Within PET-MAD-S 1.6 (machine-learned potential), Sc2In3GaN6 [Cm, #8] is found to have a volume of 11.6 A^3/atom.
Within DFT (PBEsol), ZrTiSi4 [C2/m, #12] (under biaxial strain of -1% in the (010) plane) is found to have a volume of 14.9 A^3/atom.
Sc3In2N5 [I4/mmm, #139] (under biaxial strain of +1% in the (001) plane) was studied in DFT (PBEsol), where its volume equals 11.9 A^3/atom.
Within DFT-LDA, Pb3CGe2 [P3m1, #156] is found to have a volume of 26.8 A^3/atom.
Within PET-OMat-S (machine-learned potential), Ga3PAs2 [Pmm2, #25] (under biaxial strain of +1% in the (100) plane) is found to have a volume of 23.1 A^3/atom.
Li2HgPb [P6_3/mmc, #194] was studied in WC, where its volume equals 22.6 A^3/atom.
SnSi5C6 [P3m1] (at 5 GPa) was studied in GFN1-xTB (tight binding), where its volume equals 11.3 A^3/atom.
Ni4Si3Ge [Pm, #6] (under biaxial strain of -1.5% in the (001) plane) was studied in DFT (PBE), where its volume equals 12.4 A^3/atom.
Within DFT (PBEsol), GeSi7 [P-43m] (-3.6% biaxial strain in the (001) plane) is found to have a volume of 19.8 A^3/atom.
Au2Cu [P-3m1, #164] (under biaxial strain of -0.75% in the (0001) plane) was studied in PBE+D3(BJ), where its volume equals 15.4 A^3/atom.
V2HfSi [Fm-3m, #225] was studied in DFT (PBE) (remark: doubtful), where its volume equals 14.8 A^3/atom.
Within PET-MAD-S 1.6 (machine-learned potential), Y2ScGaN4 [P2/m, #10] is found to have a volume of 12.6 A^3/atom.
Within r2SCAN meta-GGA, InAlN2 [P3m1] is found to have a volume of 12.9 A^3/atom.
GeSc2Se2Te2 [I-4m2, #119] was studied in r2SCAN meta-GGA, where its volume equals 26.6 A^3/atom.
SrBaF4 [P4/mmm] was studied in PW91, where its volume equals 18.5 A^3/atom.
Within CHGNet 0.3.0+D3(BJ) (machine-learned potential), tetragonal BaTiO3 [P4mm] (-1% biaxial strain in the (001) plane) is found to have a volume of 13.0 A^3/atom. In the lab, unstrained BaTiO3 (P4mm) shows a volume of 12.86 Å³/atom (diffraction).